We ran PBE on a sheet of In2ICl and found that its lattice constant a is 4.793 angstrom, its average distance from each atom to its closest neighbor is 3.011 angstrom, its thickness excluding van der Waals radii is 3.602 angstrom, its average nearest-neighbor distance around I (CN = 5) is 3.365 angstrom and its average nearest-neighbor distance around Cl (CN = 5) is 3.292 angstrom.

When Zn substituting for Li in ilmenite-type LiNbO3 (R-3) (1 in 8) is calculated with PET-OMat-S (machine-learned potential), the energy of substitution is 1.78 eV.

When the (100) surface of Fe2CoNi (Imm2) (7.4 Å film) is calculated with r2SCAN, the net magnetic moment μ is 2.10 Bohr magnetons per atom.

When ordered Sn₀.₂₅Ge₀.₂₅Si₀.₅O₂ (#6) is calculated with PBE, the mean atomic volume is 9.6 A^3/atom.

When the (11-20) surface of greenockite (CdS) (6.2 Å thin film) is calculated with PBEsol+D3(BJ), the IP is 6.00 eV. In experiments on CdS (P63mc), the ionisation energy is 7.21 eV.

We ran PBEsol on the (11-20) surface of FePd intermetallic (#166) (5.3 Å thin film) and found that its electronic density of states near the Fermi level (within about 0.2 eV) is 0.887 states/eV per atom, its electron spin polarization in an energy window around EF is -67.58 % and its maximum spin magnetic moment on a single atom is 3.015 Bohr magnetons.

We ran PBEsol on the Sr2PbO4-type Cd₂SnO₄(010) surface (10.0 Å thin film) and found that its IP is 5.97 eV.

We ran PBEsol on Zn₄TiSiO₈ (#216) and found that its formation enthalpy is -2.05 eV per atom.

We ran r2SCAN on Sb substituting for Ge (site 6 of 6) in SiGe (P1) (1 in 24) and found that its energy of substitution is 1.11 eV.

When a neutral S vacancy (next to 2 Sn and 1 Zr) in a sheet of ZrSn2S6 (27-atom cell) is calculated with SCAN (remark: doubtful), the E_vac − E_CBM is 5.43 eV.

We ran HSE06@PBE on the (001) surface of ZnP2 (P41212) (18.4 Å film) and found that its computed minimum direct energy gap is 2.466 eV. As measured, bulk ZnP2 (P41212) has a smallest direct gap of 2.46 eV (optical spectra).

When a substitutional Pb impurity at the Ga site in ordered Nb₃Al₀.₅Ga₀.₅ (#200) (1 of 4 replaced) is calculated with PBEsol, the electronic density of states near the Fermi level (within about 0.4 eV) is 1.209 states/eV per atom.